Sn2TeSe6 (P-31m) / r2SCAN+D3(BJ) / calculated electronic band gap: 0.49 eV
In₄Ga₂P₃As₃ (P3m1), at 2 GPa / HSE06 hybrid DFT / calculated electronic band gap: 0.91 eV
Nb5Pt (Cmmm) / WC / calculated electronic band gap: 0.00 eV
TlHfS₂Cl (P2₁/m), -1.5% uniaxial strain along [010] / HSE06 hybrid DFT / calculated electronic band gap: 2.18 eV
cotunnite HfO2 (Pnma), -2.4% biaxial strain in the (001) plane / r2SCAN+SOC / calculated electronic band gap: 3.88 eV; vs experiment: unstrained HfO2 (phase not stated): band gap = 5.6 eV
Ba3Lu4O9 (R32) / WC / calculated electronic band gap: 3.09 eV; vs experiment: Ba3Lu4O9 (R3): band gap = 5.64 eV (powder, diffuse reflectance)
Ti2GaN (R-3m), at 10 GPa / TM / calculated electronic band gap: 0.00 eV
Ru2Al3 (P-3m1) / HSE06 hybrid DFT / calculated electronic band gap: 0.00 eV
stannite-type Cu₂HgGeS₄, -1% biaxial strain in the (110) plane / HSE06 hybrid DFT / calculated electronic band gap: 1.18 eV; vs experiment: unstrained Cu2HgGeS4 (high-temperature orthorhombic, Pmn21): band gap = 1.6 eV
Be₃CdZn₂Te₆ (P3m1) / GW (G0W0 from HSE06) / calculated electronic band gap: 2.38 eV
SrCa2Se3 (P-3m1) / HSE06 hybrid DFT / calculated electronic band gap: 3.03 eV
NiAuPb₂ (P3̄m1), -3.6% biaxial strain in the (10-10) plane, other dimensions held / DFT-LDA / calculated electronic band gap: 0.00 eV
Sn₃SeS₅ (R3), -2.25% uniaxial strain along [11-20], other dimensions held / r2SCAN-L / calculated electronic band gap: 1.39 eV
Cd5Se3Te2 (R3m) / N12 / calculated electronic band gap: 0.18 eV; vs experiment: CdSe0.6Te0.4 (hexagonal, P63mc): band gap = 1.55 eV (film, optical absorption)
ordered Ga₀.₂₅Al₀.₂₅In₀.₅N (Pc) / DFT-LDA / calculated electronic band gap: 1.17 eV
zinc telluride (P6₄22), +2.4% biaxial strain in the (11-20) plane / BEEF-vdW / calculated electronic band gap: 0.16 eV; vs experiment: unstrained ZnTe (F-43m): band gap = 2.26 eV (bulk)
V₅Al (Cmmm), at 15 GPa / HISS / calculated electronic band gap: 0.00 eV
calcium oxide (P6₃/mmc) / r2SCAN+rVV10 / calculated electronic band gap: 3.64 eV; vs experiment: CaO (rocksalt, Fm-3m): band gap = 6.9 eV
Pt₃Pd (I4/mmm), -1.5% biaxial strain in the (001) plane / HSE06 hybrid DFT / calculated electronic band gap: 0.00 eV
Zn3SSe2 (Cc) / HSE06 hybrid DFT / calculated electronic band gap: 2.69 eV
ordered HfSnSe₀.₅S₀.₅ (P4mm) / LDA (VWN) / calculated electronic band gap: 0.00 eV
HfNb3Si2C6 (P3m1), on the lattice of HfTi3Si2C6 / HSE06 hybrid DFT / calculated electronic band gap: 0.00 eV
YGaAl₂ (P4/mmm) / DFT (PBEsol) / calculated electronic band gap: 0.00 eV
In2Ge2Te7 (Fd-3m) / MN12-SX / calculated electronic band gap: 0.00 eV